Simulation summary

Calculations on Sn₃C₂Ge in Imm2 with PBE+D3 yield a volume of 20 Å³ per atom. Calculations on WNb in Cmmm with PET-OMat-S (machine-learned potential) yield a volume of 17 Å³ per atom. As measured, unstrained SiC (P3m1) has a volume of 10.34 Å³/atom (diffraction). With Tersoff (force field), we obtain for 39R-silicon carbide (under uniaxial strain of +1.5% in the [0001] direction) a volume of 10 Å³ per atom. Calculations on GeSi3O8 in C2/m (-0.8% biaxial strain in the (001) plane) with SevenNet-0 (machine-learned potential) yield a volume of 8 Å³ per atom. Experiment gives unstrained YAl2Si2 (P-3m1) a volume of 20.06 Å³/atom (diffraction). Calculations on YAl2Si2 in P-3m1 (+2.4% uniaxial strain along [1-100]) with PET-OMat-S (machine-learned potential) yield a volume of 20 Å³ per atom. When In2O3 (R-3c) is measured, the volume is 12.61 Å³/atom (diffraction). With r2SCAN+rVV10, we obtain for indium(III) oxide in R3̄ a volume of 13 Å³ per atom. Measurements on LiHg (Pm-3m) find a volume of 17.76 Å³/atom (diffraction). With PBE+D3, we obtain for CsCl-type LiHg a volume of 18 Å³ per atom. With PBEsol, we obtain for LiDy₄FeCd₂ in R3̄m a volume of 24 Å³ per atom. Calculations on TiRuO₄ in P4̄2₁m (under uniaxial strain of -1% in the [001] direction) with PBE yield a volume of 11 Å³ per atom. Calculations on NaAlAsI in Fmmm (+0.5% isotropic strain within the (010) plane) with MACE-MPA-0+D3(BJ) (machine-learned potential) yield a volume of 26 Å³ per atom. When BN (P63/mmc) is measured, the volume is 9.04 Å³/atom (diffraction). Calculations on hexagonal boron nitride with optB88-vdW yield a volume of 9 Å³ per atom. Calculations on Cd2STe in P-4m2 with PBE+D3 yield a volume of 30 Å³ per atom. With PBE, we obtain for Mn3Fe2O5 in R-3m a volume of 11 Å³ per atom. Calculations on HfTi₃N₄ in R3̄m with PBEsol yield a volume of 10 Å³ per atom. With PBE+D3(BJ), we obtain for AlBNAs in P-6m2 a volume of 16 Å³ per atom. As measured, CuTe (Pmmn) has a volume of 22.45 Å³/atom (diffraction). With rev-vdW-DF2, we obtain for CuTe in Fm-3m a volume of 20 Å³ per atom. Experiment gives unstrained CuI (P63mc) a volume of 28.51 Å³/atom (diffraction). Calculations on wurtzite CuI in P63mc (+3% uniaxial strain along [0001]) with LDA yield a volume of 26 Å³ per atom. Calculations on CrMoCN in P3m1 (+1% isotropic strain within the (0001) plane) with PBEsol yield a volume of 11 Å³ per atom. With PET-OMat-S (machine-learned potential), we obtain for MoCoAl₁₀ in R3̄ a volume of 15 Å³ per atom. Calculations on MgZnSe₂ in P3m1 with r2SCAN yield a volume of 25 Å³ per atom. With PBEsol, we obtain for ScCu₂AlO₄ in C2/m a volume of 11 Å³ per atom. Calculations on Hf₃ZrSe₈ in Pmm2 with SevenNet-0 (machine-learned potential) yield a volume of 24 Å³ per atom. In the lab, unstrained K2NaAlF6 (Fm-3m) shows a volume of 13.36 Å³/atom (diffraction). With PET-OMat-S (machine-learned potential), we obtain for K2NaAlF6 in Fm-3m (+1% biaxial strain in the (110) plane) a volume of 14 Å³ per atom. As measured, CO2 (Pa-3) has a volume of 14.82 Å³/atom (150 K, diffraction). Calculations on carbon dioxide in R32 with PBE yield a volume of 9 Å³ per atom. With GFN1-xTB (tight binding), we obtain for Ti₂CN in R3̄m a volume of 10 Å³ per atom. With PBE, we obtain for Zr₄Co₇Ge₆ in Im3̄m (under uniaxial strain of +3% in the [001] direction) a volume of 15 Å³ per atom. Experiment gives HgSe (F-43m) a volume of 28.15 Å³/atom (diffraction). Calculations on zinc-blende mercury selenide in F4̄3m with r2SCAN yield a volume of 30 Å³ per atom. With PBEsol, we obtain for MnCoNi₆ in Pmm2 (under uniaxial strain of +1% in the [010] direction) a volume of 11 Å³ per atom. Calculations on Ga₂Al₂P₃As in Pm (under uniaxial strain of +3.6% in the [100] direction) with GFN1-xTB (tight binding) yield a volume of 22 Å³ per atom. Calculations on HfTi2Ni3Sn3 in Imm2 (-0.8% uniaxial strain along [001]) with SevenNet-0+D3(BJ) (machine-learned potential) yield a volume of 17 Å³ per atom. With PBEsol, we obtain for InAsO4 in P3121 (+0.8% biaxial strain in the (0001) plane) a volume of 15 Å³ per atom. Calculations on BiSbO2Te2 in Cmmm (at 4.5 GPa) with optB88-vdW yield a volume of 24 Å³ per atom.